Calculated properties

optB88-vdW gives Mo4Ir2PtAg in Pmm2 (+2.25% biaxial strain in the (001) plane, other dimensions held) a density of electronic states g(E) within roughly 0.2 eV on either side of the Fermi level of 0.627 states/eV per atom.
PBEsol predicts that Pt4Co2Fe3Mn in Pmm2, #25 (remark: doubtful) has a density of electronic states g(E) within roughly 0.2 eV on either side of the Fermi level of 1.058 states/eV per atom, a spin polarization near E_F of -44.23 % and a highest spin moment of any atom of 2.882 μB.
PBEsol gives Pb2HgSnTeSe3 in Pm a density of electronic states g(E) within roughly 0.2 eV on either side of the Fermi level of 0.162 states/eV per atom.
PBEsol predicts that CrTi3C4 in R-3m, #166 has a density of electronic states g(E) within roughly 0.2 eV on either side of the Fermi level of 0.340 states/eV per atom, a spin polarization near E_F of 3.76 % and a highest spin moment of any atom of 0.151 μB.
r²SCAN gives SnAl5Sr4 in Amm2, #38 a density of electronic states g(E) within roughly 0.2 eV on either side of the Fermi level of 0.417 states/eV per atom, an isotropic shear modulus μ (Hill approximation) of 27.95 GPa, a polycrystalline Young's modulus (Hill) of 66.92 GPa, a Voigt-Reuss-Hill Poisson ratio ν_VRH of 0.197, an isotropic aggregate V_P of 4.772 km/s and an isotropic aggregate V_S of 2.931 km/s.
rSCAN predicts that Pt2SrO6 in P-31m, #162 has a density of electronic states g(E) within roughly 0.2 eV on either side of the Fermi level of 1.008 states/eV per atom.
PBEsol predicts that AuPd3Nb6 in Amm2, #38 (remark: doubtful) has a density of electronic states g(E) within roughly 0.2 eV on either side of the Fermi level of 0.821 states/eV per atom.
AM05 gives TlZr2N in P63/mmc, #194 a density of electronic states g(E) within roughly 0.2 eV on either side of the Fermi level of 0.436 states/eV per atom.
LDA gives SnBiS in C2/m a density of electronic states g(E) within roughly 0.2 eV on either side of the Fermi level of 0.236 states/eV per atom.
LDA gives Ba3Zn2Ge2 in Immm a density of electronic states g(E) within roughly 0.2 eV on either side of the Fermi level of 0.515 states/eV per atom.
r²SCAN predicts that Cu3AsSe4 in I-42m (+0.5% biaxial strain in the (110) plane) has a density of electronic states g(E) within roughly 0.2 eV on either side of the Fermi level of 0.264 states/eV per atom, an E_strained − E_unstrained of 0.331 meV/atom and a ⟨σ_∥⟩ (tension positive) of 0.566 GPa.
TASK gives Al2Fe3Si in P-3m1, #164 (remark: doubtful) a density of electronic states g(E) within roughly 0.2 eV on either side of the Fermi level of 0.766 states/eV per atom, a spin polarization near E_F of -66.96 % and a highest spin moment of any atom of 1.030 μB.
LDA (VWN) gives AlNbF3 in Pm-3m, #221 a density of electronic states g(E) within roughly 0.2 eV on either side of the Fermi level of 1.257 states/eV per atom.
HSE06 predicts that Ca2NiAu3Ga4 in P-4m2 (+3.6% biaxial strain in the (100) plane, other dimensions held) has a density of electronic states g(E) within roughly 0.2 eV on either side of the Fermi level of 0.380 states/eV per atom and a ⟨σ_∥⟩ (tension positive) of 5.426 GPa.
HSE06 gives HgPbSe2 in Amm2, #38 (under an applied pressure of 4 GPa) a density of electronic states g(E) within roughly 0.2 eV on either side of the Fermi level of 0.155 states/eV per atom and a Fermi velocity averaged over the Fermi surface of 6.358 10⁵ m/s.
HSE06 gives NdCuGa3 in I4mm a density of electronic states g(E) within roughly 0.2 eV on either side of the Fermi level of 0.252 states/eV per atom, a spin polarization near E_F of -1.86 % and a highest spin moment of any atom of 3.054 μB. In the lab, it shows an ordered moment of 2.33 μB (single crystal, for Nd, 0.3 K, single-crystal neutron diffraction).
r²SCAN predicts that Ga3Co4Ru in P4/mmm, #123 has a density of electronic states g(E) within roughly 0.2 eV on either side of the Fermi level of 0.623 states/eV per atom, a spin polarization near E_F of -1.35 % and a highest spin moment of any atom of 1.264 μB.
HSE06 predicts that Ir2FeMo in P4/mmm, #123 (+2.4% [001] uniaxial strain) has a density of electronic states g(E) within roughly 0.2 eV on either side of the Fermi level of 0.409 states/eV per atom, a Fermi velocity averaged over the Fermi surface of 5.193 10⁵ m/s, an E_strained − E_unstrained of 10.93 meV/atom and a σ (uniaxial, tension positive) of 11.11 GPa.
r²SCAN+D3(BJ) predicts that PtSnVS6 in Cm, #8 has a density of electronic states g(E) within roughly 0.2 eV on either side of the Fermi level of 0.202 states/eV per atom, a spin polarization near E_F of 69.21 % and a highest spin moment of any atom of 1.218 μB.
PBEsol gives NiPdCoFe in P2/m, #10 a density of electronic states g(E) within roughly 0.2 eV on either side of the Fermi level of 0.915 states/eV per atom, a Fermi velocity averaged over the Fermi surface of 3.240 10⁵ m/s, a spin polarization near E_F of -67.97 % and a highest spin moment of any atom of 2.860 μB.
r²SCAN-L predicts that ordered ZnGa0.5Al0.5 in C2/m, #12 (remark: doubtful: the k-mesh, or the interpolation on it, may be too coarse) has a density of electronic states g(E) within roughly 0.2 eV on either side of the Fermi level of 0.280 states/eV per atom and a Fermi velocity averaged over the Fermi surface of 13.99 10⁵ m/s.
r²SCAN+SOC predicts that FeAl in Pm-3m (+1.5% shear strain between [001] and [110]) has a density of electronic states g(E) within roughly 0.2 eV on either side of the Fermi level of 1.050 states/eV per atom, a highest spin moment of any atom of 0.888 μB and a maximum magnitude of the site-projected orbital moment of 0.046 μB. When unstrained FeAl (Pm-3m) is measured, the ordered moment is 0 μB (for Fe).
HSE06 predicts that PtNiNb5Ti in Pmm2, #25 (+1.5% (100) biaxial strain, out-of-plane dimension fixed) has a density of electronic states g(E) within roughly 0.2 eV on either side of the Fermi level of 0.506 states/eV per atom, an E_strained − E_unstrained of 10.86 meV/atom and a ⟨σ_∥⟩ (tension positive) of 6.821 GPa.
HSE06 gives rocksalt GaSb a density of electronic states g(E) within roughly 0.2 eV on either side of the Fermi level of 0.492 states/eV per atom and a Fermi velocity averaged over the Fermi surface of 12.56 10⁵ m/s.